compound	space group	functional	cell volume per atom [Å^3/atom]	measured
ScLaO2	No. 166	r²SCAN	20	-
MgSO4	I-4	MACE-MPA-0+D3(BJ) (machine-learned potential)	16	MgSO4 (Pnma): volume 11.35 Å³/atom (293 K, diffraction)